DFT results

formula & symmetry & system & functional & remark & top zone-centre optical mode [cm⁻¹] & experiment \\
\hline
B$_{2}$PAs & P$\bar{4}$m2, No. 115 & at 16 GPa & DFT (PBEsol) & without LO-TO splitting & 829 & - \\
CO2 & P42/mnm & at 6 GPa & PBEsol+D3(BJ) & without LO-TO splitting & 2352 & CO2 (alpha-CO2 (cubic), Pa-3): highest zone-centre phonon 2344 cm⁻¹ (film, 65 K, infrared transmission spectroscopy) \\
Sn$_{9}$Si & R3m, No. 160 & +2% isotropic strain within the (0001) plane & DFT (PBEsol) & without LO-TO splitting & 304 & - \\
Ga$_{2}$AlP$_{2}$As & P$\bar{3}$m1, No. 164 & - & HSE03 & without LO-TO splitting & 290 & - \\
Ba2N2H & C2/c & - & SevenNet-0 (machine-learned potential) & without LO-TO splitting & 1329 & - \\
CsNO3 & Pmmn & +2% biaxial strain in the (100) plane, other dimensions held & DFT (PBEsol) & without LO-TO splitting & 1387 & - \\
K$_{2}$NbSbO$_{6}$ & Fm$\bar{3}$m, No. 225 & - & DFT (PBEsol) & without LO-TO splitting & 853 & - \\
Hf$_{2}$PtS$_{6}$ & P$\bar{3}$m1, No. 164 & [11$\bar{2}$0] axis strained uniaxially by +1% & rVV10 & without LO-TO splitting & 321 & - \\